Within GFN1-xTB (tight binding), CuAu-ordered Al0.5Ga0.5As (remark: without LO-TO splitting) is found to have a top optical phonon of 328 cm-1.
Heusler LiAg2Sn was studied in PBE (remark: without LO-TO splitting), where its top optical phonon equals 262 cm-1.
ordered NiGe0.25Si0.75 (space group Pm) was studied in SevenNet-l3i5 (machine-learned potential) (remark: without LO-TO splitting), where its top optical phonon equals 362 cm-1.
Within MACE-MPA-0 (machine-learned potential), ZrGeN2 (space group R-3m) (remark: without LO-TO splitting) is found to have a top optical phonon of 526 cm-1.
L12 Pd3Au (space group Pm-3m) was studied in MACE-MPA-0 (machine-learned potential) (remark: without LO-TO splitting), where its top optical phonon equals 183 cm-1.
Within PBEsol, BaWO3 (barium tungsten oxide) (space group Pm-3m) (remark: without LO-TO splitting) is found to have a top optical phonon of 601 cm-1.
Within PET-OMAD-S (machine-learned potential), wurtzite InAs (space group P6_3mc) (remark: without LO-TO splitting) is found to have a top optical phonon of 209 cm-1. When InAs (P63mc) is measured, the highest zone-centre phonon is 217.2 cm⁻¹ (nanostructure, 78 K, Raman scattering).
L12 PtNi3 (at 8 GPa) was studied in r²SCAN (remark: without LO-TO splitting), where its top optical phonon equals 280 cm-1.